Simulation summary

Ba-Ca-Au compound BaCa<sub>2</sub>Au<sub>2</sub> [Cmc2<sub>1</sub>, orthorhombic], neutral point defect V<sub>Ca</sub> (4-fold site), 30-atom host supercell by WC => DOS within ~0.4 eV of E<sub>F</sub> 0.673 states/eV per atom
platinum nickel fluoride PtNiF<sub>2</sub> [R-3m, rhombohedral], neutral point defect F<sub>i</sub>, 36-atom host supercell by DFT (r2SCAN) (remark: doubtful) => DOS within ~0.4 eV of E<sub>F</sub> 0.407 states/eV per atom, DOS spin polarization near E<sub>F</sub> -34.37 %, net spin magnetic moment per cell 22.2 μB
CaIrInGa2Al [Pmma], (001) surface, 14.2 Å film by DFT (r2SCAN) => average nearest-neighbor distance 2.660 Å, slab thickness d between the centres of the outermost atoms 12.73 Å, shortest interatomic distance d<sub>min</sub> 2.415 Å
Y-Pd-Ga-Sn compound Y<sub>2</sub>Pd<sub>4</sub>GaSn<sub>3</sub> [C222, orthorhombic], point defect Cu<sub>Pd</sub> (site 2 of 3), 1 in every 12 substituted by SevenNet-0 (machine-learned potential) => substitutional energy 0.76 eV
Sr-Zn-In compound Sr<sub>2</sub>Zn<sub>6</sub>In [P-3m1, trigonal] by DFT (LDA) => mean atomic volume 19.3 Å³ per atom
GeBiTe<sub>3</sub> [P-1, triclinic], neutral point defect V<sub>Te</sub> (6-fold site), 30-atom cell, μ<sub>i</sub> = μ<sub>i</sub>(pure element) by DFT (LDA) (remark: doubtful: it includes the strain energy of another functional's geometry) => E<sub>f</sub> 0.82 eV
calcium silver germanide CaAgGe<sub>2</sub>, (010) surface slab, ~8 Å thick, indexed on the ordered crystal's axes, outermost Ag replaced by Cd by hybrid DFT (HSE06) (remark: doubtful: the k-mesh, or the interpolation on it, may be too coarse) => workfunction 3.95 eV
Sn<sub>2</sub>Ge<sub>4</sub>SeTe<sub>5</sub> [P1, triclinic] by DFT (r2SCAN) => calculated widest gap in the density of states around E<sub>F</sub> 0.358 eV, calculated energy of the lowest unoccupied state relative to the highest occupied state 0.358 eV
AgCNS [Pnnm, orthorhombic], point defect Se<sub>S</sub>, 1 in every 16 substituted by hybrid DFT (HSE06) => calculated widest gap in the density of states around E<sub>F</sub> 3.381 eV, calculated energy of the lowest unoccupied state relative to the highest occupied state 3.381 eV [experiment: AgCNS (C2/c): band gap = 3.4 eV (powder, nanostructure, diffuse reflectance)]
tetragonal CePdAl<sub>3</sub>, (1 0 0) surface, 4.3 Å thick film by r2SCAN+D3(BJ) => surface energy per unit area 1.67 J/m2
scandium molybdenum oxide ScMoO<sub>2</sub> [R-3m, rhombohedral], (10-10) surface, 4.4 Å thick film by hybrid DFT (HSE06) => workfunction 3.96 eV
Mg-Ga compound Mg<sub>5</sub>Ga<sub>2</sub> [C2/c, monoclinic] by DFT-PBEsol => shortest interatomic distance d<sub>min</sub> 2.767 Å
magnesium zinc antimonide Mg<sub>2</sub>ZnSb<sub>2</sub> [P3m1, trigonal], neutral point defect Mg<sub>Zn</sub>, 45-atom cell, μ<sub>i</sub> = μ<sub>i</sub>(pure element) by MACE-MPA-0 (machine-learned potential) => E<sub>f</sub> -0.56 eV
Ba<sub>3</sub>Fe<sub>2</sub>O<sub>5</sub>Br<sub>2</sub> [I2<sub>1</sub>3, cubic], point defect F<sub>O</sub> (4-fold site), 1 in every 10 substituted by DFT (r2SCAN) (remark: not the ground state; doubtful: the run may have ended in a false, metastable or unconverged electronic or spin state) => calculated energy of the lowest unoccupied state relative to the highest occupied state 0.000 eV
GdSF [P4/nmm, tetragonal], point defect As<sub>S</sub>, 1 in every 8 substituted by DFT (r2SCAN) => net spin magnetic moment per cell 57 μB, largest atomic spin magnetic moment 6.995 μB
silver zinc fluoride Ag<sub>2</sub>ZnF<sub>5</sub> [Cmcm, orthorhombic] by HISS => calculated band-gap energy 0.00 eV
Pt2Al3 [P-3m1], Hf substituting for Al (6-fold site), 1 in 18 by hybrid DFT (HSE06) => substitutional energy 1.02 eV
potassium thallium chloride KTlCl<sub>4</sub> [I4<sub>1</sub>/a, tetragonal], (0 0 1) surface, 15.1 Å thick film by HSE12s => E<sub>vac</sub> − E<sub>CBM</sub> 4.73 eV
Ca-Ag-Ga-Sn compound Ca<sub>2</sub>AgGa<sub>6</sub>Sn [C222, orthorhombic], point defect Ba<sub>Ca</sub>, 1 in every 6 substituted by DFT-PBEsol => substitutional energy -0.35 eV
CdZn<sub>3</sub>STe<sub>3</sub> [Pm, monoclinic], neutral point defect V<sub>Te</sub> (site 6 of 6), 32-atom cell, μ<sub>i</sub> = μ<sub>i</sub>(pure element) by DFT (r2SCAN) => E<sub>f</sub> 3.50 eV
Ti-Fe-Ga compound Ti<sub>3</sub>Fe<sub>2</sub>Ga [P4/mmm, tetragonal] by PET-OMat-S (machine-learned potential) => mean atomic volume 13.9 Å³ per atom
InGa<sub>7</sub>P<sub>5</sub>As<sub>3</sub> [Pm, monoclinic], neutral point defect O<sub>i</sub>, 32-atom cell, μ<sub>i</sub> = μ<sub>i</sub>(pure element) by r2SCAN+D4 => E<sub>f</sub> -1.15 eV
ruthenium iridium silicide Ru<sub>7</sub>IrSi<sub>8</sub> [Fmmm, orthorhombic], neutral point defect V<sub>Ru</sub> (site 2 of 3), 32-atom host supercell by DFT (r2SCAN) => average outward displacement of the defect's nearest neighbors -0.119 Å, max. displacement of host atoms 0.143 Å
U-Ni-Al compound U<sub>2</sub>Ni<sub>3</sub>Al [P6<sub>3</sub>/mmc, hexagonal] by hybrid DFT (HSE06) (remark: doubtful: it includes the strain energy of another functional's geometry) => ΔE<sub>f</sub> -0.41 eV atom⁻¹
AgNbO3 [Pm-3m] by DFT-PBEsol => mean atomic volume 12.3 Å³ per atom [experiment: AgNbO3 (Pbcm): volume = 12.15 Å³/atom (292 K, diffraction)]
V-Mo-Cr compound V<sub>4</sub>MoCr<sub>3</sub> [Pmmm, orthorhombic], point defect Fe<sub>Cr</sub> (14-fold site), 1 in every 12 substituted by DFT (r2SCAN) => substitutional energy -0.39 eV
hafnium vanadium sulfide Hf<sub>3</sub>V<sub>2</sub>S<sub>10</sub> [C2/m, monoclinic] by HSE06+D3(BJ) => largest atomic spin magnetic moment 1.099 μB
Sr6Ca6SnSi5 [P-6] by CAM-B3LYP => calculated band-gap energy 3.34 eV
ZnPS3 [P-1], sheet, 2 layers by DFT (LDA) => E<sub>vac</sub> − E<sub>CBM</sub> 3.67 eV
gallium aluminum arsenide Ga<sub>2</sub>Al<sub>5</sub>As<sub>7</sub> [Cm, monoclinic], neutral point defect V<sub>Al</sub> (site 2 of 5), 42-atom host supercell by DFT (r2SCAN) => average outward displacement of the defect's nearest neighbors -0.121 Å, max. displacement of host atoms 0.172 Å
LaSeF [P6<sub>3</sub>/mmc, hexagonal] by DFT (r2SCAN) => mean atomic volume 21.2 Å³ per atom
HfZr3C2N2 [Pmm2] by DFT (r2SCAN) => lattice parameter a 3.279 Å, unit cell dimension b 4.620 Å, lattice constant c 6.570 Å